{"compound": "Cu₂GaAlO₄ (copper gallium aluminum oxide)", "space_group": "Pnnm, #58", "system": "(001) face, thickness t = 4.4 Å", "method": "DFT (PBE)", "calculated bandgap [eV]": 0.79, "measured": "bulk CuAl0.5Ga0.5O2 (alloy, R-3m): band gap 2.84 eV (optical absorption)"}
{"compound": "Co2AlSi2", "space_group": "P-3m1", "system": "Ga substituting for Al, 1 in 6", "method": "DFT (PBE)", "cell length a [Å]": 3.931, "c-axis length [Å]": 4.631, "mean distance between the dopant and its 6 nearest neighbours [Å]": 2.389, "ΔV/V (per-atom volumes) [%]": 0.205}
{"compound": "Pd₃Ni₄Ge₄Si", "space_group": "Fmm2, #42", "system": "In replacing Pd (site 1 of 2), on 1 of 6 sublattice sites", "method": "DFT (PBEsol)", "energy of substitution [eV]": 1.34}
{"compound": "MgCdSe2", "space_group": "P63mc", "method": "HSE06 hybrid DFT", "calculated largest energy gap near the Fermi level [eV]": 2.219, "calculated E_LUMO − E_HOMO [eV]": 2.219}
{"compound": "SnGe (tin germanide)", "space_group": "P3m1, #156", "system": "neutral interstitial Cu, supercell of 24 atoms", "method": "r2SCAN meta-GGA", "density of states N(E) averaged over approximately EF ± 0.4 eV [states/eV per atom]": 0.120}
{"compound": "zinc-blende CdTe", "space_group": "F-43m", "system": "(110) surface, 13.8 Å film", "method": "r2SCAN meta-GGA", "calculated minimum direct band gap [eV]": 1.734, "measured": "bulk CdTe (F-43m): band gap 1.45 eV (bulk)"}
{"compound": "Mg₂ZrO₄ (magnesium zirconium oxide)", "space_group": "I4̄2d, #122", "method": "r2SCAN meta-GGA", "atomic volume [A^3/atom]": 13.5}
{"compound": "MoWSe3Te", "system": "sheet", "method": "r2SCAN meta-GGA", "average electron effective mass [m₀]": 0.44}
{"compound": "Ge₇Si", "space_group": "R3, #146", "system": "In replacing Si, on 1 of 4 sublattice sites", "method": "SCAN", "remark": "doubtful: it includes the strain energy of another functional's geometry", "energy of substitution [eV]": -0.17}
{"compound": "K₃NaTeSeO₈", "space_group": "P3m1, #156", "method": "HSE03", "remark": "doubtful: it includes the strain energy of another functional's geometry", "enthalpy of mixing ΔH_mix from the P3̄m1 end members K₃NaSe₂O₈ and K₃NaTe₂O₈ [meV per atom]": 5.375}
{"compound": "phenacite-type germanium nitride", "system": "neutral vacancy on the Ge sublattice, supercell of 28 atoms", "method": "WC", "net spin magnetic moment per cell [μ_B]": 4, "maximum atom-resolved spin moment [μ_B]": 0.387}
{"compound": "WMoSe₄ (tungsten molybdenum selenide)", "space_group": "Pmma, #51", "system": "nanosheet, 1L", "method": "PBE+D3(BJ)", "formation energy per atom [eV per atom]": -0.51}
{"compound": "In₂SeS", "space_group": "P6₃mc, #186", "system": "P replacing S, on 1 of 8 sublattice sites", "method": "r²SCAN+D3(BJ)", "net spin magnetic moment per cell [μ_B]": 1, "maximum atom-resolved spin moment [μ_B]": 0.233}
{"compound": "CoNiB (cobalt nickel boride)", "space_group": "Ima2, #46", "method": "SevenNet-l3i5 (machine-learned potential)", "incompressibility [GPa]": 258}
{"compound": "RuNi3N", "space_group": "C2/m", "system": "(010) surface, 8.9 Å film", "method": "DFT (PBE)", "electron work function [eV]": 4.90}
{"compound": "MgBC", "space_group": "P-6m2", "system": "(11-20) surface, 7.1 Å film", "method": "DFT (PBE)", "calculated bandgap [eV]": 0.00}
{"compound": "rocksalt yttrium monosulfide (001) surface", "system": "thickness t = 21.8 Å", "method": "DFT-LDA", "density of states N(E) averaged over approximately EF ± 0.2 eV [states/eV per atom]": 0.420}
{"compound": "BaPbZr2O6", "space_group": "Pmm2", "system": "neutral O vacancy (6-fold site), 30-atom cell, from the pure elements", "method": "SevenNet-0 (machine-learned potential)", "E_form [eV]": 5.54}
{"compound": "TiSiC2", "space_group": "P3m1", "system": "(11-20) surface, 4.8 Å film", "method": "DFT (PBE)", "specific surface energy [J/m²]": 2.09}
{"compound": "InGa₂Al₃N₆ (indium gallium aluminum nitride)", "space_group": "P1, #1", "system": "Mg replacing Ga (site 2 of 2), on 1 of 4 sublattice sites", "method": "revPBE", "remark": "doubtful: it includes the strain energy of another functional's geometry", "energy of substitution [eV]": 1.17}
{"compound": "In₂GaAl₂P₅ (indium gallium aluminum phosphide)", "space_group": "Cm, #8", "method": "PET-OMat-S (machine-learned potential)", "elastic-constant Debye temperature TD [K]": 385.9}
{"compound": "InAlN₂ (indium aluminum nitride)", "space_group": "R3m, #160", "system": "C replacing N (next to 1 Al and 3 In), on 1 of 14 sublattice sites", "method": "r2SCAN meta-GGA", "remark": "doubtful", "net spin magnetic moment per cell [μ_B]": 1}
{"compound": "RuNiSi₄ (ruthenium nickel silicide)", "space_group": "P4/mmm, #123", "system": "(101) face, thickness t = 9.5 Å", "method": "MACE-MPA-0 (machine-learned potential)", "specific surface energy [J/m²]": 1.15}
{"compound": "Co3Fe", "space_group": "Pm-3m", "system": "(111) surface, 8.0 Å film", "method": "DFT (PBE)", "density of states N(E) averaged over approximately EF ± 0.2 eV [states/eV per atom]": 1.002, "spin polarization ratio near the Fermi energy [%]": -62.93, "maximum atom-resolved spin moment [μ_B]": 2.737}
{"compound": "chalcopyrite AgInS2", "space_group": "I-42d", "method": "r2SCAN meta-GGA", "calculated largest energy gap near the Fermi level [eV]": 0.811, "calculated E_LUMO − E_HOMO [eV]": 0.811, "measured": "band gap 1.9 eV (chalcopyrite, 298 K, low-temperature form)"}
{"compound": "PZT 50/50", "space_group": "P4mm, #99", "system": "neutral vacancy on the Pb sublattice (site 2 of 2), 30-atom supercell, elemental reference states", "method": "DFT (PBE)", "E_form [eV]": 4.59}
{"compound": "AlInP2", "space_group": "P-4m2", "method": "HSE06@PBE", "calculated bandgap [eV]": 2.26, "measured": "In0.5Al0.5P (zincblende random alloy, F-43m): smallest direct gap 2.6 eV (film, low-temperature optical absorption)"}
{"compound": "YSc₄N₅ (yttrium scandium nitride)", "space_group": "I4/m, #87", "method": "PET-MAD-S 1.6 (machine-learned potential)", "formation energy per atom [eV per atom]": -2.14}
{"compound": "Mo₃S₄Se₂", "system": "neutral vacancy on the S sublattice (site 2 of 4) in a sheet, 27-atom supercell, elemental reference states", "method": "MACE-MPA-0 (machine-learned potential)", "E_form [eV]": 2.50}
{"compound": "BiSbSeTe₂", "system": "nanosheet", "method": "DFT-LDA", "electron affinity (EA) [eV]": 4.57}
{"compound": "Sc₂OSeTe (112̄0) surface", "space_group": "R3m, #160", "system": "thickness t = 3.7 Å", "method": "r2SCAN meta-GGA", "remark": "doubtful: it includes the strain energy of another functional's geometry", "specific surface energy [J/m²]": 0.42}
{"compound": "HfZrBr3Cl3", "space_group": "P31m", "system": "Se substituting for Cl, 16.7% Se", "method": "PBE+D3(BJ)", "cell length a [Å]": 6.594, "c-axis length [Å]": 6.154, "mean distance between the dopant and its 2 nearest neighbours [Å]": 2.550, "ΔV/V (per-atom volumes) [%]": 1.117}